With r2SCAN+rVV10, we obtain for In2Ag2Te3S (C2) a volume of 30.8 Å³ per atom.
With r2SCAN meta-GGA, we obtain for SnAuDy (P63mc) a volume of 23.4 Å³ per atom.
Calculations on GaZnFeMn (I-4m2) with r2SCAN meta-GGA yield a volume of 13.1 Å³ per atom.
With r2SCAN meta-GGA, we obtain for PtLaP (I41md) a volume of 21.2 Å³ per atom.
Calculations on diindium tritelluride (In2Te3) (C2/m) with r2SCAN+rVV10 yield a volume of 35.5 Å³ per atom. In the lab, In2Te3 (F-43m) shows a volume of 35.18 Å³/atom (diffraction).
Calculations on CuCo2Ge (I4/mmm) with r2SCAN meta-GGA yield a volume of 11.4 Å³ per atom.
With r2SCAN meta-GGA, we obtain for In4Rh5Zr (P4/mmm) a volume of 16.7 Å³ per atom.
With r2SCAN meta-GGA, we obtain for TiZrN (C2/m) a volume of 14.4 Å³ per atom.
With r2SCAN meta-GGA, we obtain for Be3(AsO4)2·2H2O (C2/c) a volume of 9.9 Å³ per atom. Experimentally, it has a volume of 9.80 Å³/atom (120 K, diffraction).
With r2SCAN+U, we obtain for NiCu2Rb2F6 (C2/m) a volume of 15.6 Å³ per atom.
With r2SCAN meta-GGA, we obtain for SrNpP2O8 (Cmce) a volume of 13.1 Å³ per atom.
With r2SCAN meta-GGA, we obtain for Zn3NiTa2 (P63/mmc) a volume of 14.1 Å³ per atom.
With r2SCAN meta-GGA, we obtain for caesium hexafluorosilicate (Cs2SiF6) (Fm-3m) a volume of 19.5 Å³ per atom. In the lab, it shows a volume of 19.52 Å³/atom (diffraction).
Calculations on NiPd4In5 (P4/mmm) with r2SCAN meta-GGA yield a volume of 17.0 Å³ per atom.
With r2SCAN meta-GGA, we obtain for MnVSi4 (C2/m) a volume of 11.9 Å³ per atom.
Calculations on Ta2TiHfB4 (Pmm2) with r2SCAN meta-GGA yield a volume of 11.5 Å³ per atom.
With r2SCAN meta-GGA, we obtain for In3Pt4Ba2 (Cmce) a volume of 22.9 Å³ per atom.
With r2SCAN meta-GGA, we obtain for FePtAl (Cmcm) a volume of 13.7 Å³ per atom.
With r2SCAN meta-GGA, we obtain for palladium monoselenide (PdSe) (P42/mbc) a volume of 20.1 Å³ per atom. In experiments on it, the volume is 19.50 Å³/atom (153 K, diffraction).
With r2SCAN+rVV10, we obtain for SrAu2BiSb (P21/m) a volume of 26.3 Å³ per atom.
Calculations on PaScNa2Se4 (P2/m) with r2SCAN meta-GGA yield a volume of 24.6 Å³ per atom.
With r2SCAN meta-GGA, we obtain for MnBiLi2S4 (P2/m) a volume of 19.0 Å³ per atom.
Calculations on SnNi5 (C2/m) with r2SCAN meta-GGA yield a volume of 11.9 Å³ per atom.
Calculations on BiMn2SnO6 (P1) with r2SCAN+U yield a volume of 12.6 Å³ per atom.